First-principles data

Within DFT (r2SCAN), the neutral Si vacancy (VSi) (6-fold site) in rhombohedral ordered Ge$_{0.5}$Si$_{2.5}$N$_4$ (R-3m, No. 166) (pure-element reservoirs, 28-atom supercell) (remark: doubtful: it includes the strain energy of another functional's geometry) is found to have a defect formation energy of 9.03 eV.
Within DFT-PBEsol, the rhombohedral Al$_3$Co$_3$Ti$_2$ (11-20) surface (R3m, No. 160) (5.5-Å-thick slab) is found to have an average DOS within approximately ±0.2 eV of the Fermi level of 0.973 states/eV per atom, a spin polarisation of the electronic states near the Fermi level of -17.71 % and a largest on-site spin moment of 1.839 μB.
tetragonal GaScP$_2$O$_8$ (P-4, No. 81) was studied in SevenNet-l3i5 (machine-learned potential), where its atomic volume equals 18.0 Å3/atom.
Within SCAN, the c-Si (111) surface (9.4 Å thick hydrogen-passivated film) is found to have a surface formation energy with respect to the bulk and H$_2$ molecules of 0.111 J m-2.
monoclinic BiPTa$_2$O$_4$S$_4$ (Cm, No. 8) was studied in hybrid DFT (HSE06), where its calculated smallest direct gap equals 3.188 eV.
Within PBE+D3(BJ), the cubic TlNa (110) surface (Pm-3m, No. 221) (16.3-Å-thick slab) is found to have an E$_{vac}$ − E$_F$ of 2.87 eV.
Within DFT (r2SCAN), an Ag-on-Os substitution (AgOs) in A15 OsMo$_3$ (Pm-3n, No. 223) (site fraction 1/8) is found to have a lattice constant a of 4.982 Å, a ⟨d⟩ from the doped site to its 12 NNs of 2.826 Å and a relative change in volume per atom of 0.448 %.
Within DFT-PBE, the (100) surface of rutile WO2 (P42/mnm) (7.5 Å film) is found to have an average DOS within approximately ±0.2 eV of the Fermi level of 0.410 states/eV per atom.
Within DFT (LDA), the (100) surface of orthorhombic MnCoSi (Pnma) (5.7 Å film) is found to have a net magnetic moment μ of 1.32 Bohr magnetons per atom.
monoclinic Ga$_4$In$_2$PSb$_3$As$_2$ (Pm, No. 6) was studied in SevenNet-l3i5 (machine-learned potential), where its formation energy from the elements equals -0.21 eV per atom.
Within r2SCAN+rVV10, a two-dimensional crystal of orthorhombic Sn$_5$MgO$_6$ (Pmm2, No. 25) (1-layer-thick film) (remark: doubtful) is found to have an E$_{vac}$ − E$_{CBM}$ of 2.76 eV.
Within DFT-PBE, trigonal Ge$_2$Sn (P-3m1, No. 164) is found to have a lattice constant a of 4.293 Å, a unit-cell parameter c of 10.55 Å, a mass per unit volume of 5.208 g/cm^3, a mean nearest-neighbor separation of 2.579 Å and a minimum interatomic distance excluding H atoms of 2.488 Å.
The (110) surface of zinc-blende InAs (F-43m) (10.9 Å film) was studied in RPBE, where its valence band maximum below the vacuum level equals 4.78 eV. As measured, it has an ionisation energy of 5.42 eV ((110) face).
Within PBE+D2, In2AlGaS6 (R3) is found to have an effective mass of electrons of 0.11 m₀.
A two-dimensional crystal of ordered Sb$_2$Se$_{0.5}$Te$_{2.5}$ was studied in DFT-PBE, where its lattice constant a equals 4.268 Å, its b equals 7.386 Å and its thickness d from the bottommost to the topmost atom equals 7.410 Å.
Within PBE+D3, neutral antisite S on the Se sublattice (SSe) (site 1 of 2) in trigonal ordered GaSe$_{0.5}$S$_{0.5}$ (P3m1, No. 156) (pure-element reservoirs, 32-atom supercell) (remark: doubtful: it includes the strain energy of another functional's geometry) is found to have a defect formation energy of -0.38 eV.
Within DFT-PBE, a La-on-Y substitution (LaY) in cubic Al$_2$Y (Fd-3m, No. 227) (site fraction 1/8) (remark: doubtful) is found to have an average DOS within approximately ±0.4 eV of the Fermi level of 0.515 states/eV per atom.
Within PBE+D3(BJ), Ga6Te2SSe3 (P321) is found to have a directional harmonic mean hole mass ⟨1/m$_h$*⟩⁻¹ of 0.192 m₀ and a mixing energy relative to Ga$_2$TeSe and Ga$_2$SSe in the P-6m2 structure of -6.684 meV atom⁻¹.
monoclinic Fe$_5$Mn (P2/m, No. 10) was studied in DFT-PBEsol, where its atomic volume equals 10.8 Å3/atom.
Within rVV10, neutral antisite Ge on the Te sublattice (GeTe) in monoclinic SnGe$_3$TeSe$_3$ (Pm, No. 6) (periodic cell with 32 atoms) is found to have a mean radial displacement of the defect's first coordination shell (positive outward) of -0.083 Å and a maximum host-atom displacement of 0.308 Å.
the monoclinic NiCo$_2$Fe$_2$ (001) surface (C2/m, No. 12) (5.5-Å-thick slab) was studied in vdW-DF-C09, where its E$_{vac}$ − E$_F$ equals 3.95 eV.
The (100) surface of GeSiN2O (P21) (9.6 Å film) was studied in DFT-PBEsol, where its surface formation energy equals 1.72 J m-2.
Within DFT (r2SCAN), a two-dimensional crystal of SnGePI is found to have a valence band maximum below the vacuum level of 5.34 eV.
Within HSEsol, hexagonal ordered Mo$_{0.5}$W$_{0.5}$Se$_2$ (P-6m2, No. 187) is found to have a calculated maximum gap around the Fermi energy of 1.256 eV and a calculated occupied-unoccupied gap of 1.256 eV. Experiment gives Mo0.5W0.5Se2 (monolayer, P63/mmc) an optical gap of 1.65 eV (monolayer, 12 K, photoluminescence).